First-principles data

HSE06 run on CsLaSTe (space group R3m, No. 160), -2.4% biaxial strain parallel to (0001) finished: calculated bandgap energy = 2.10 eV
r2SCAN-L run on WAlO4 (space group C2/m, No. 12), +3% (100) biaxial strain, out-of-plane dimension fixed finished: calculated bandgap energy = 1.18 eV
PBEsol run on CdHgZnSe3 (space group P3m1), on the lattice of CdHgZnS3 finished: calculated bandgap energy = 0.20 eV
HSE06+D3(BJ) run on PtTa2Te6 (space group C2/m, No. 12), external pressure of 1 GPa finished: calculated bandgap energy = 0.00 eV
PBEsol0 run on ScCuHfSe4 (space group Imma, No. 74) finished: calculated bandgap energy = 1.20 eV
r2SCAN run on Cu2HgGeSTe3 (space group Cm, No. 8) finished: calculated bandgap energy = 0.00 eV
PBEsol+DMFT run on RhCo3Ni2Ga6 (space group I4/mmm, No. 139), +3% (110) biaxial strain, out-of-plane dimension fixed finished: calculated bandgap energy = 0.00 eV
HSE06+D3(BJ) run on C2H8FN4O4P (space group Cc), at 1.5 GPa finished: calculated bandgap energy = 6.61 eV
HSE06 run on InAs (space group Fm-3m), on the lattice of InSb finished: calculated bandgap energy = 0.00 eV; vs measured: unstrained InAs (cubic, F-43m): band gap 0.35 eV (293 K)
WC run on Sc5Ag4Al (space group P4/mmm) finished: calculated bandgap energy = 0.00 eV
HSE06 run on CsPdO6Br (space group P312, No. 149), +2.25% (11-20) biaxial strain, out-of-plane dimension fixed finished: calculated bandgap energy = 3.10 eV
LDA run on V7Ir (space group I4/mmm, No. 139) finished: calculated bandgap energy = 0.00 eV
PBEsol run on Ti3InN (space group Pm-3m, No. 221) finished: calculated bandgap energy = 0.00 eV
PBEsol run on SnW3Se5Te3 (space group P3m1, No. 156) finished: calculated bandgap energy = 0.00 eV
LDA run on ordered Ba0.375Sr0.625TiO3 (space group P4/mmm, No. 123), -1.5% biaxial strain parallel to (110) finished: calculated bandgap energy = 1.68 eV
PBEsol+DMFT run on ZrRuFeAl (space group F-43m) finished: calculated bandgap energy = 0.00 eV
GW (G0W0@r2SCAN) run on Ga2Te5 (space group Cmc21), +1.6% uniaxial strain along [100] finished: calculated bandgap energy = 1.30 eV; vs measured: Ga2Te5 (I4/m): smallest direct gap 1.36 eV (film, optical absorption corrected for scattering)
HISS run on Sc2RuCu (space group Fm-3m, No. 225) finished: calculated bandgap energy = 0.00 eV
rSCAN run on Ti5Pd2NiSi8 (space group Pm, No. 6) finished: calculated bandgap energy = 0.00 eV
SOGGA11 run on Pt5Pd2Zn (space group I4/mmm, No. 139), +2.4% biaxial strain parallel to (100) finished: calculated bandgap energy = 0.00 eV
PBEsol0 run on ordered In0.2Ga0.8P0.6Sb0.4 (space group Imm2, No. 44) finished: calculated bandgap energy = 1.32 eV
HSE06 run on PtBi2SnO6 (space group R3), on the lattice of PtIn2SnO6 finished: calculated bandgap energy = 0.00 eV
PBEsol run on Pd2Al (space group Pnma, No. 62) finished: calculated bandgap energy = 0.00 eV
HSE06 run on Ti2Ni4ZnAl (space group P-3m1, No. 164), -3.6% uniaxial deformation along [1-100], cell otherwise fixed finished: calculated bandgap energy = 0.00 eV